Simulation summary

compound; space group; system; measured; functional; remark; result
ordered Cd0.5Zn0.5Te; Pmm2; -; -; DFT (PBEsol); -; volume 30.9 Å³/atom
ordered IrSn0.5Ge0.5Se4; P-1; -; -; HSE06+D3(BJ); -; computed band gap 0.00 eV
HfMnAu4 intermetallic; C2/m; sheared by +1.5% between the [010] and [100] axes; -; DFT (PBEsol); -; magnetic moment 0.70 μB/atom
WHfZrO6 (tungsten hafnium zirconium oxide); P312; -; -; PET-OMat-S (machine-learned potential); -; "shear modulus (Hill average) 47.62 GPa; Young's modulus (Hill average) 131.9 GPa; elastic constant C11 327.6 GPa; elastic constant C12 210.7 GPa; elastic constant C13 131.6 GPa; elastic constant C33 210.4 GPa"
CaLiAs (calcium lithium arsenide); I4/mmm; -; -; OFR2; -; formation energy -0.96 eV/atom
PtPd2Al intermetallic; I4/mcm; -; -; DFT (PBEsol); -; density of states within about 0.4 eV of the Fermi level 0.584 states/eV per atom
Sr2TeH2; I4/mmm; -; -; DFT (PBEsol); -; "hole mass (harmonic mean over directions) 0.593 m_e; shear modulus (Hill average) 24.01 GPa; Young's modulus (Hill average) 59.87 GPa; elastic constant C11 92.81 GPa; elastic constant C12 14.61 GPa"
SnPb5C2 (tin lead carbide); I-4; -; -; SOGGA; doubtful: it includes the strain energy of another functional's geometry; formation energy 1.00 eV/atom
TiNb intermetallic; Cmmm; -; -; DFT (PBEsol); -; "density of states within about 0.2 eV of the Fermi level 1.899 states/eV per atom; mean Fermi velocity 3.934 10⁵ m/s"
Ga2PbBr6; R3; -; -; PBEsol+D3(BJ); -; computed smallest direct gap 2.398 eV
Mg2LuAs2 (magnesium lutetium arsenide); P-3m1; -; -; PET-OMAD-S (machine-learned potential); -; "elastic constant C44 39.38 GPa; Poisson's ratio (Hill average) 0.323; longitudinal speed of sound in a polycrystal 4.017 km/s; transverse speed of sound in a polycrystal 2.053 km/s; elastic Debye temperature 246.0 K"
HfTa2N; P4/nmm; -; -; MACE-MPA-0 (machine-learned potential); -; "elastic constant C44 77.78 GPa; Poisson's ratio (Hill average) 0.347; longitudinal speed of sound in a polycrystal 4.605 km/s; transverse speed of sound in a polycrystal 2.229 km/s; elastic Debye temperature 302.7 K"
ordered Pt2Pd2Mg0.5Cd0.5; C2/m; -; -; r2SCAN meta-GGA; -; volume 15.5 Å³/atom
MgPt2Ga intermetallic; I4/mmm; -; -; DFT (PBEsol); -; "lowest optical phonon at the zone centre (negative if imaginary) 65.81 cm⁻¹; resistivity from phonons at 300 K (in the basal plane) 8.069 μΩ cm; resistivity from phonons at 300 K (along c) 3.227 μΩ cm; electron-phonon coupling constant λ 0.225; electrons' mean free path at 300 K 26.69 nm"
2H-WS2; P63/mmc; +1.12% shear strain between [11-20] and [0001]; unstrained WS2 (P63/mmc): highest zone-centre phonon 438.3 cm⁻¹ (powder, 300 K, infrared reflectance); GFN1-xTB (tight binding); "doubtful: it relaxed to a cell whose proportions differ from the given one's by over 8%; without LO-TO splitting"; highest zone-center phonon 450 cm-1
MoSnS4; I-4; -; -; r2SCAN meta-GGA; doubtful: the gap is so narrow that the bands may be inverted; electron effective mass 0.32 m_e
Bi2SbAsSe2Te4; Pm; -; -; optB86b-vdW; doubtful: the gap is so narrow that the bands may be inverted; electron effective mass 0.16 m_e
Cd5S3Se2TeZn; Cm; -; -; r2SCAN meta-GGA; -; "hole mass (harmonic mean over directions) 0.332 m_e; energy of mixing from Cd5ZnS4Se2 and Cd5ZnTe4Se2 in the Cm structure 24.53 meV/atom"
cubic ZrO2; Fm-3m; -; band gap 5.8 eV (cubic fluorite, indirect); DFT-LDA; -; computed band gap 3.35 eV
Al4BNP4; R3m; -; -; DFT (PBEsol); -; volume 16.4 Å³/atom
ordered InTe0.25Se0.5S0.25; Cm; ε_biax = -1.5% in the (100) plane; -; rVV10; -; "energy relative to the unstrained cell 2.978 meV/atom; mean in-plane stress, positive in tension -1.034 GPa"
VPd6In intermetallic; P4/mmm; -; -; PET-OMat-S (machine-learned potential); without LO-TO splitting; highest zone-center phonon 214 cm-1
BaAs2InS4; I222; -; -; r2SCAN meta-GGA; -; computed band gap 0.00 eV
S; P3221; +2.4% shear strain between [1-100] and [11-20]; -; PET-OMat-S+D3(BJ) (machine-learned potential); -; "energy relative to the unstrained cell 0.300 meV/atom; shear stress 0.179 GPa"
MnFeCoSi (manganese iron cobalt silicide); F-43m; -; -; PBEsol+DMFT; -; "largest lasting moment of a d shell in the paramagnet 3.007 μB; largest instantaneous moment of a d shell 3.273 μB"
Rb2AgF3 (rubidium silver fluoride); Immm; -; -; r2SCAN meta-GGA; -; formation energy -2.27 eV/atom
SrLi2GeS2Se2; C2; -; -; PET-OMat-S (machine-learned potential); -; formation energy -1.19 eV/atom
Ta2Nb3Bi intermetallic; Amm2; -; -; DFT (PBEsol); -; "density of states within about 0.4 eV of the Fermi level 0.772 states/eV per atom; highest zone-centre vibration of the computed cell 217.9 cm⁻¹; energy of mixing from Nb5Bi and Ta5Bi in the Cmmm structure 24.62 meV/atom"
Ge3P4RuSn; P1; -; -; LAK; -; hole mass (harmonic mean over directions) 1.153 m_e
Ca2Li2HfSe5 (calcium lithium hafnium selenide); C2/m; -; -; rev-vdW-DF2; -; formation energy -1.60 eV/atom
Be4CdS4Se; I-4m2; -; -; DD-r2SCANH; -; computed band gap 4.36 eV
WPt3 intermetallic; Pm-3m; -; -; HISS; -; "density of states within about 0.2 eV of the Fermi level 1.151 states/eV per atom; mean Fermi velocity 3.396 10⁵ m/s"